| Formula | Symmetry | System | Functional | Atomic volume [A^3/atom] | experimental value |
|---|---|---|---|---|---|
| rhombohedral Rb2BaOsO6 | #148 | - | r²SCAN | 18 | - |
| tetragonal Mn2Co4SnSb | #123 | - | GGA-PBE | 14 | - |
| K2TiS3 | C2/c | - | GGA-PBE | 27 | - |
| monoclinic IrO2F3 | #12 | - | r²SCAN+D4 | 14 | - |
| monoclinic YCuTe2 | #10 | - | r²SCAN | 28 | - |
| hexagonal Cr2SiB2 | #194 | NSP calculation | r²SCAN | 10 | - |
| rhombohedral Ti2PTe2 | #166 | - | r²SCAN+rVV10 | 22 | - |
| hexagonal Li3Ca4Zn5 | #187 | - | r²SCAN | 22 | - |
| cubic K2NaAgF6 | #225 | - | HSE | 16 | - |
| hexagonal ThV2O7 | #194 | - | GGA-PBE | 23 | ThV2O7 (Pna21): volume 14.23 Å³/atom (293 K, diffraction) |
| trigonal Cs2AgCrCl6 | #164 | - | r²SCAN+rVV10 | 28 | - |
| trigonal Ni2PtZnAl2 | #164 | NSP calculation | r²SCAN | 13 | - |
| monoclinic CoBr2·2H2O | #12 | - | r²SCAN+rVV10 | 13 | - |
| Mn2O3 | C2/c | - | r²SCAN+U | 11 | Mn2O3 (Ia-3): volume 10.44 Å³/atom (diffraction) |
| tetragonal LiBeAs | #129 | - | r²SCAN+rVV10 | 14 | volume 14.57 Å³/atom (diffraction) |
| orthorhombic NiSeO3 | #62 | - | r²SCAN | 11 | - |
| monoclinic SrP2O4F4 | #15 | - | r²SCAN+rVV10 | 12 | - |
| orthorhombic Sr2CeO4 | #55 | - | r²SCAN | 16 | - |
| orthorhombic Cu2Co(CN)3 | #36 | - | r²SCAN | 13 | - |
| BaSrFeNbO6 | F-43m | - | r²SCAN | 13 | - |
| rhombohedral Sr2BN2H | #166 | - | r²SCAN | 19 | - |
| orthorhombic ZnSeO3 | #62 | - | GGA-PBE | 12 | ZnSeO3 (Pbca): volume 13.40 Å³/atom (diffraction) |
| Gd3(BO3)S3 | P-1 | - | r²SCAN | 17 | volume 16.86 Å³/atom (293 K, diffraction) |
| rhombohedral Cd2HfSnO6 | #146 | - | r²SCANh | 13 | - |